DFT results

formula & symmetry & system & functional & remark & result & experiment \\
\hline
CoFeB & #46 & +1.5% biaxial strain in (001), no Poisson relaxation & MACE-MPA-0 (machine-learned potential) & - & elastic strain energy 6.845 meV per atom; average in-plane stress (tensile positive) 8.076 GPa & - \\
Al$_2$Ga$_3$PAs$_4$ & #160 & - & DFT-PBE & - & volume per atom 23.1 Å³ per atom & - \\
Be$_2$RuPt & P4/mmm & at 6 GPa & DFT-PBEsol & - & volume per atom 10.5 Å³ per atom & - \\
HgCdPBr & #25 & +1.5% [010] uniaxial strain & MACE-MPA-0 (machine-learned potential) & - & minimum optical phonon frequency ω$_{min}$ at the Γ point (imaginary modes negative) 47.30 1/cm & - \\
ordered In$_{0.5}$Sc$_{0.5}$N & #156 & (0001)-plane biaxial strain: +1% & PET-MAD-S 1.6 (machine-learned potential) & - & volume per atom 15.0 Å³ per atom & - \\
zinc metastannate (ZnSnO$_3$) & #155 & P = 7.5 GPa & HSE06@PBE & - & calculated direct gap E$_g$,dir 3.298 eV & ZnSnO3 (R-3) at ambient pressure: band gap 3.7 eV (powder, optical absorption) \\
GeSnO$_3$ & #221 & lattice parameters set to GeTiO$_3$ values & DFT-HSE06 & - & calculated band gap 3.34 eV & - \\
rock-salt calcium oxide & - & - & DFT-r2SCAN & without LO-TO splitting & top zone-centre optical mode 292 1/cm & highest zone-centre phonon 311 cm⁻¹ \\
MoCr$_2$ZrN$_4$ & #156 & ordered P3m1 structure with 6% unlike-atom pairs & DFT (LDA) & - & formation energy from the elements -0.99 eV per atom & - \\
Na2KS3 & Amm2 & - & DFT-PBE & - & lattice constant a 5.642 Å; b-axis lattice constant 13.71 Å; unit-cell parameter c 8.013 Å; D$_{calc}$ 1.942 g cm⁻³; mean nearest-neighbour (NN) spacing 2.563 Å; shortest S–neighbor distance in the first coordination shell 2.138 Å & - \\
RbSnBr3 & Pm-3m & - & PBE0@PBE & - & calculated direct gap E$_g$,dir 1.600 eV & - \\
zinc indium selenide (ZnIn$_2$Se$_4$) & #227 & - & DFT-PBE & - & volume per atom 26.4 Å³ per atom & ZnIn2Se4 (I-4): volume 26.60 Å³/atom (diffraction) \\
FePbAgF$_6$ & #163 & - & PBE+U & - & lattice constant a 5.861 Å; unit-cell parameter c 10.05 Å & - \\
AlGaAsSb & #160 & (0001)-plane biaxial strain: +1% & HSE06@PBE & - & calculated band gap 0.77 eV & - \\
AlScYN$_3$ & #156 & - & PET-MAD-S 1.6 (machine-learned potential) & - & incompressibility 189 GPa & - \\
Sc$_2$Sb$_2$SeTe$_5$ & #6 & - & PET-MAD-S 1.6 (machine-learned potential) & without LO-TO splitting & top zone-centre optical mode 241 1/cm & - \\